* Ag2 Hg1 S2 Se1 Sn1 Te1 (space group #8): optPBE-vdW theoretical VBM–CBM gap 0.00 eV
* Al1 In1 Sr1 Te4 (space group #125), constrained to the BaInAlTe$_4$ lattice: hybrid DFT (HSE06) theoretical VBM–CBM gap 1.64 eV
* ordered Li$_{0.25}$Na$_{0.75}$I (space group #121): GW (G0W0 from PBEsol) theoretical VBM–CBM gap 6.09 eV
* Si1 Ta2 (space group #140): r2SCAN+SOC theoretical VBM–CBM gap 0.00 eV [experimental value: band gap = 0 eV (metallic, no gap)]
* Cu1 La2 Li1 Zn4 (space group #38): hybrid DFT (HSE06) theoretical VBM–CBM gap 0.00 eV
* ordered Hg$_{0.2}$Zn$_{0.8}$Te (space group #119), 2 GPa: TM (remark: doubtful: the cell isn't fully relaxed) theoretical VBM–CBM gap 1.17 eV
* La2 O4 Se1 Te1 Y2 (space group #38), (001)-plane biaxial strain: -1%: LC-ωPBE theoretical VBM–CBM gap 7.38 eV
* wurtzite ZnO (space group P63mc), +2% uniaxial strain along [11-20], other dimensions held: mTASK theoretical VBM–CBM gap 2.12 eV [experimental value: unstrained ZnO (adamantine, P63mc): band gap = 3.3 eV (300 K)]
* Cu2 S1 Se2 Sn1 (space group #36): hybrid DFT (HSE06) theoretical VBM–CBM gap 0.49 eV
* ordered GeTe$_{0.5}$SSe$_{0.5}$ (space group #8): B3PW91 theoretical VBM–CBM gap 1.75 eV
* BeMg3Se4 (space group R3m): hybrid DFT (HSE06) theoretical VBM–CBM gap 3.58 eV
* Ga2 S1 Te2 (space group #109), constrained to the In$_2$STe$_2$ lattice: DFT-LDA theoretical VBM–CBM gap 0.63 eV
* H6 In1 Li1 Ru1 (space group #149): DFT (r2SCAN) theoretical VBM–CBM gap 2.25 eV
* C3 Ta2 V1 W1 (space group #160): hybrid DFT (HSE06) theoretical VBM–CBM gap 0.00 eV
* ZrTiSn2S2Se6 (space group Cm): r2SCAN+D3(BJ) theoretical VBM–CBM gap 0.57 eV
* ordered Zr$_{0.5}$Ti$_{0.5}$Sb (space group #166): hybrid DFT (HSE06) theoretical VBM–CBM gap 0.00 eV
* In1 S4 Te1 Tl1 (space group #82): hybrid DFT (HSE06) theoretical VBM–CBM gap 1.91 eV
* Ba1 La2 Zn3 (space group #123): DFT (r2SCAN) theoretical VBM–CBM gap 0.00 eV
* alpha-MoTe$_2$: r2SCAN0 theoretical VBM–CBM gap 1.89 eV [experimental value: band gap = 0.88 eV (2H, 300 K, infrared measurement at ambient conditions)]
* I6 Na2 Pt1 (space group #148), +3% [11-20] uniaxial strain: HSEsol theoretical VBM–CBM gap 1.60 eV
* Ca3AlN (space group Pm-3m), on the lattice of Ca3GaN: hybrid DFT (HSE06) theoretical VBM–CBM gap 0.00 eV
* LiYPdSi (space group F-43m): hybrid DFT (HSE06) theoretical VBM–CBM gap 0.70 eV
* C4 Hf2 Si1 Ti1 (space group #156), 8 GPa: DFT (PBEsol) theoretical VBM–CBM gap 0.69 eV
* CsCl-type RhIn (space group Pm-3m), -3% biaxial strain in the (001) plane, other dimensions held: WC theoretical VBM–CBM gap 0.00 eV